Computed values

formula	space group	theory	remark	bulk elastic modulus [GPa]	experiment
Co5Pt6Cu intermetallic	Cmmm	EAM (force field)	-	229	-
ordered Sc2AgZn0.75Cd0.25	Fmm2	PET-OMat-S (machine-learned potential)	-	75	-
TiIrPt	P63/mmc	MACE-MPA-0 (machine-learned potential)	-	252	-
Ti2NbSi6 (titanium niobium silicide)	C222	GGA-PBEsol	-	166	-
PtNi2Ga intermetallic	I-4m2	GGA-PBEsol	-	220	-
FeCo3Ni3 intermetallic	P63/m	MACE-MPA-0 (machine-learned potential)	-	198	-
BaSrSi	Pnma	r²SCAN	-	29	-
rock-salt HfN	Fm-3m	MACE-MPA-0 (machine-learned potential)	-	283	bulk modulus 306 GPa (rock salt, from single-crystal elastic constants)
Pd5Se2 (palladium selenide)	C2/c	GGA-PBEsol	-	151	-
Ba2IrAuGe (barium iridium gold germanide)	P4/nmm	PET-MAD-S 1.6 (machine-learned potential)	-	36	-
ZrPtIn intermetallic	F-43m	GGA-PBEsol	-	134	-
Au3BiInSb	P21/m	GGA-PBEsol	-	79	-
Sc5Ag4In intermetallic	P4/mmm	GGA-PBEsol	-	88	-
HfWN	P3m1	GGA-PBEsol	-	262	-
ordered Cd0.2Zn0.8Se0.4Te0.6	Cm	Stillinger-Weber (force field)	-	60	-
Cl3FH2Na6	Cm	SevenNet-l3i5 (machine-learned potential)	-	22	-
CaC6	P63/mmc	PET-OMat-S (machine-learned potential)	-	147	CaC6 (rhombohedral, R-3m): bulk modulus 119 GPa (300 K, synchrotron x-ray diffraction in diamond-anvil cell)
Ni5AgIn9 intermetallic	P31m	MACE-MPA-0 (machine-learned potential)	-	83	-
CrIn2S2Se2	Imma	PET-OMat-S (machine-learned potential)	-	52	-
B2F8V	C2/m	MACE-MPA-0+D3(BJ) (machine-learned potential)	doubtful: it relaxed to a cell whose proportions differ from the given one's by over 8%	25	-
RbPt2S3 (rubidium platinum sulfide)	R-3m	PET-OMat-S+D3(BJ) (machine-learned potential)	-	36	-
ordered KI0.25Cl0.75	Pm-3m	DFT-LDA	-	21	-
TiAuAl intermetallic	I4mm	EAM (force field)	doubtful: it relaxed to a cell whose proportions differ from the given one's by over 8%	87	-
LaY3Hf2Zr2O14	C2/m	SevenNet-0 (machine-learned potential)	-	163	-